Simulation summary

Within PBE+D3(BJ), Ta2ReMoSe8 [P3m1] is found to have an average volume per atom of 20.4 Å³/atom.
Within MACE-MPA-0 (machine-learned potential), cubic SrTiO3 [Pm-3m] (-1.5% uniaxial strain along [111]) is found to have an average volume per atom of 12.2 Å³/atom. In experiments on unstrained SrTiO3 (Pm-3m), the volume is 11.85 Å³/atom (diffraction).
Within PET-MAD-S 1.6 (machine-learned potential), Mo$_{2}$Co$_{2}$NiSi$_{4}$ [P3m1, no. 156] (ε$_{biax}$ = +1.5% in the (0001) plane) is found to have an average volume per atom of 13.9 Å³/atom.
Within MACE-MPA-0 (machine-learned potential), ordered CdS$_{0.25}$Te$_{0.75}$ [Pm, no. 6] is found to have an average volume per atom of 31.7 Å³/atom.
Within PET-OMat-S (machine-learned potential), Sn$_{5}$Si$_{6}$ [C2/c, no. 15] (under an applied pressure of 4 GPa) is found to have an average volume per atom of 21.0 Å³/atom.
Tl$_{2}$Ga$_{2}$SeTe$_{3}$ [Fmm2, no. 42] (uniaxial strain ε = +0.75% along [100]) was studied in LDA, where its average volume per atom equals 28.1 Å³/atom.
KNbS$_{2}$ [P6$_{3}$/mmc, no. 194] was studied in PET-MAD-S 1.6 (machine-learned potential), where its average volume per atom equals 20.2 Å³/atom. In experiments on KNbS2 (P63/mmc), the volume is 19.65 Å³/atom (diffraction).
MgCd$_{2}$ZnTe$_{4}$ [I-4, no. 82] was studied in PET-OMAD-S+D3(BJ) (machine-learned potential), where its average volume per atom equals 31.1 Å³/atom.
Within SevenNet-0 (machine-learned potential), ordered Rb$_{0.4}$K$_{0.6}$Cl [C2/m, no. 12] is found to have an average volume per atom of 29.9 Å³/atom.
Within SevenNet-0 (machine-learned potential), LaFeS$_{3}$ [Pm-3m, no. 221] is found to have an average volume per atom of 18.4 Å³/atom.
Within PBE, CdHgSe2 [P-4m2] is found to have an average volume per atom of 30.5 Å³/atom.
ordered Sc$_{0.8}$Al$_{0.2}$N [R-3m, no. 166] (ε$_{biax}$ = +1.2% in the (0001) plane) was studied in PET-OMAD-S (machine-learned potential), where its average volume per atom equals 10.8 Å³/atom.
Rb$_{3}$MnNi$_{2}$F$_{9}$ [P6$_{3}$/mmc, no. 194] was studied in PBE+U, where its average volume per atom equals 15.4 Å³/atom.
Pb2ZrTiO6 [Fm-3m] was studied in PBEsol, where its average volume per atom equals 13.0 Å³/atom.
Within PBEsol, MoPb2 [P6422] is found to have an average volume per atom of 21.4 Å³/atom.
ZrWSn$_{2}$S$_{4}$ [P-6m2, no. 187] (ε$_{biax}$ = +0.75% in the (0001) plane) was studied in rev-vdW-DF2, where its average volume per atom equals 22.3 Å³/atom.
Within WC, TaCo [Pm-3m] is found to have an average volume per atom of 14.1 Å³/atom.
MgSc$_{2}$O$_{4}$ [I4/mmm, no. 139] was studied in r2SCAN+rVV10, where its average volume per atom equals 10.7 Å³/atom.
Within LDA, monoclinic KO$_{3}$Cl is found to have an average volume per atom of 15.6 Å³/atom. When it is measured, the volume is 17.05 Å³/atom (diffraction).
Within PBE, Rb$_{2}$MnS$_{2}$ [Ibam, no. 72] (remark: not the ground state) is found to have an average volume per atom of 30.5 Å³/atom. In the lab, it shows a volume of 29.44 Å³/atom (diffraction).
ordered Cd$_{0.5}$Mg$_{0.5}$Se [P3m1, no. 156] was studied in MACE-MPA-0+D3(BJ) (machine-learned potential), where its average volume per atom equals 27.6 Å³/atom.
ordered Sn$_{0.1}$Si$_{0.4}$Ge$_{0.5}$ [R3m, no. 160] was studied in MACE-MPA-0 (machine-learned potential), where its average volume per atom equals 23.1 Å³/atom.
Within WC, zinc-blende InSb [F-43m, no. 216] (uniaxial strain ε = -2% along [110]) is found to have an average volume per atom of 34.0 Å³/atom. In the lab, unstrained InSb (F-43m) shows a volume of 33.85 Å³/atom (diffraction).
NaInO$_{2}$ [R-3m, no. 166] was studied in PET-OMat-S (machine-learned potential), where its average volume per atom equals 15.8 Å³/atom.